Simulation summary

| Formula | Space group | Method | Remark | Result | experiment |
|---|---|---|---|---|---|
| O$_{5}$V$_{2}$ | I4/mmm | revPBE | - | density of states within about 0.2 eV of the Fermi level 0.286 states/eV per atom | - |
| Ag | Fm-3m | DFT (LDA) | doubtful | density of states within about 0.2 eV of the Fermi level 0.257 states/eV per atom; mean Fermi velocity 14.31 10⁵ m/s; energy relative to the P63/mmc structure -2.27 meV/atom | - |
| NiAgCu4 | R-3m | DFT-r2SCAN | - | density of states within about 0.2 eV of the Fermi level 0.438 states/eV per atom | - |
| β-Co | - | PW91 | - | density of states within about 0.2 eV of the Fermi level 1.146 states/eV per atom; mean Fermi velocity 3.742 10⁵ m/s; spin polarisation near the Fermi level -73.91 %; largest spin moment on one atom 1.659 μB | Co (cubic close-packed (fcc), nanocrystalline, Fm-3m): ordered moment 1.8 μB (film, 21.6 nm, for Co, 300 K, SQUID magnetometry) |